We ran HSE06 hybrid DFT on UNiKS4 (P21/m) and found that its calculated bandgap is 0.00 eV. When PtLa2Na2O6 (C2) is calculated with r2SCAN meta-GGA, the calculated bandgap is 2.55 eV. We ran HSE06 hybrid DFT on Ba2CePaS6 (P21/c) and found that its calculated bandgap is 2.92 eV. We ran r²SCAN+rVV10 on Lu2EuSe4 (Pnma) and found that its calculated bandgap is 0.19 eV. Experimentally, it has a band gap of 1.7 eV (optical). When Co5Li7O12 (P-1) is calculated with HSE06 hybrid DFT, the calculated bandgap is 2.46 eV. When MnNa4Ge2Se6 (C2) is calculated with HSE06 hybrid DFT, the calculated bandgap is 2.72 eV. As measured, MnNa4Ge2Se6 (monoclinic) has a band gap of 1.95 eV. When MnLi3O2F2 (Cmmm) is calculated with HSE06 hybrid DFT, the calculated bandgap is 4.76 eV. We ran HSE06 hybrid DFT on Cu3Nb2O8 (P-1) and found that its calculated bandgap is 3.51 eV. In the lab, Cu3Nb2O8 (P-1) shows a band gap of 2.5 eV (film, 145 nm, 295 K, UV-vis absorption edge). When SrCsPS4 (P21/m) is calculated with HSE06 hybrid DFT, the calculated bandgap is 3.61 eV. When Ag5SbTe4 (C2/m) is calculated with HSE06 hybrid DFT, the calculated bandgap is 0.00 eV. When Na2As3 (Fmmm) is calculated with HSE06 hybrid DFT, the calculated bandgap is 0.00 eV. We ran HSE06 hybrid DFT on UTlRbO4 (I4mm) and found that its calculated bandgap is 3.74 eV. We ran r2SCAN meta-GGA on Ru2GaAs (P4/mmm) and found that its calculated bandgap is 0.00 eV. We ran r²SCAN+rVV10 on PmCaCsBr6 (P-31c) (remark: 4f levels left out) and found that its calculated bandgap is 4.98 eV. When RaLi4B2N4 (C2/c) is calculated with HSE06 hybrid DFT, the calculated bandgap is 3.72 eV. We ran HSE06 hybrid DFT on BaNH (Cmcm) and found that its calculated bandgap is 2.37 eV. When Ni2O5S (C2/m) is calculated with HSE06 hybrid DFT, the calculated bandgap is 3.99 eV. We ran HSE06 hybrid DFT on ULi2F5 (Pmmn) and found that its calculated bandgap is 2.81 eV. We ran HSE06 hybrid DFT on In2TeS4 (I4/m) and found that its calculated bandgap is 2.39 eV. When DyFeGe2 (P21/m) is calculated with r2SCAN meta-GGA (remark: 4f levels left out), the calculated bandgap is 0.00 eV. When Rb2SrU2O7 (I4/mmm) is calculated with HSE06 hybrid DFT, the calculated bandgap is 3.77 eV. When RhSnS (P21/c) is calculated with HSE06 hybrid DFT, the calculated bandgap is 0.55 eV. When K2CeEr2S6 (C2/m) is calculated with r²SCAN+rVV10 (remark: 4f levels left out), the calculated bandgap is 1.46 eV. We ran HSE06 hybrid DFT on C13H10N2O4 (P-1) and found that its calculated bandgap is 3.19 eV.